## monoclinic Sr<sub>2</sub>CeRhO<sub>6</sub> (P2<sub>1</sub>/c, No. 14)
HSE06 results
computed energy band gap: 1.56 eV

## monoclinic TiTa<sub>5</sub>C<sub>6</sub> (C2/m, No. 12)
r2SCAN results
incompressibility: 327 GPa

## RbCd2InBr6 (C2/c)
r2SCAN+rVV10 results
In 5p orbital occupancy per atom: 0.9
Br 4p orbital occupancy per atom: 5.6
centre of gravity of the occupied Br 4p states with respect to the top of the valence band: -2.46 eV

## tetragonal Sc<sub>5</sub>Zn<sub>4</sub>Ga (P4/mmm, No. 123)
r2SCAN results
bare plasma frequency ω<sub>pl</sub>: 3.69 eV
root-mean-square Fermi velocity: 3.77 ×10⁵ m/s
ρ<sub>0λ</sub> product: 15.1 ×10⁻¹⁶ Ω m²
lowest plasma frequency ω<sub>p</sub>: 3.31 eV
ω<sub>p</sub>,max: 3.87 eV
resistivity–mean free path product along the best axis: 13.4 ×10⁻¹⁶ Ω m²

## TlIn4Br5 (Immm)
r2SCAN results
r²SCAN bandgap excluding SOC: 1.39 eV

## orthorhombic BaCd<sub>2</sub> (Imma, No. 74)
r2SCAN results
Ba 5p orbital occupancy per atom: 6.0
occupied Ba 5p band center relative to the Fermi level: -14.26 eV
Cd 4d orbital occupancy per atom: 10
occupied Cd 4d band center relative to the Fermi level: -9.03 eV

## monoclinic C<sub>8</sub>H<sub>18</sub>Cl<sub>3</sub>FeN<sub>2</sub>O<sub>6</sub> (C2, No. 5)
r2SCAN+U+rVV10 results
cell volume per atom: 9.4 Å^3/atom
observed: volume 9.97 Å³/atom (293 K, diffraction)

## monoclinic Sr<sub>3</sub>Si<sub>8</sub>P<sub>14</sub> (P2<sub>1</sub>/c, No. 14)
r2SCAN results
ΔE<sub>f</sub>: -0.52 eV/atom

## Zr3Fe4Ge4 (Immm)
r2SCAN results
Zr 4d orbital occupancy per atom: 3.2
occupied Zr 4d band center relative to the Fermi level: -2.46 eV
Fe 3d orbital occupancy per atom: 6.8
occupied Fe 3d band center relative to the Fermi level: -2.59 eV
Ge 4s orbital occupancy per atom: 1.4
occupied Ge 4s band center relative to the Fermi level: -9.61 eV

## tetragonal Y<sub>2</sub>Ru<sub>3</sub>RhSi<sub>4</sub> (P-4m2, No. 115)
r2SCAN results
average atomic basin volume of yttrium from Bader analysis: 14.7 Å^3
average atomic basin volume of ruthenium from Bader analysis: 19.6 Å^3
average atomic basin volume of rhodium from Bader analysis: 19.6 Å^3
average atomic basin volume of silicon from Bader analysis: 14.2 Å^3

## triclinic C<sub>10</sub>H<sub>10</sub>Cl<sub>3</sub>MnN<sub>2</sub>O (P-1, No. 2)
r2SCAN+rVV10 results
cell volume per atom: 11.1 Å^3/atom

## monoclinic ScCrF<sub>5</sub> (P2<sub>1</sub>/c, No. 14)
r2SCAN+U results
effective mass of electrons along the crystallographic a axis: 2.4 m_e
electron effective mass along [010]: 2.8 m_e
electron effective mass perpendicular to the ab plane: 17 m_e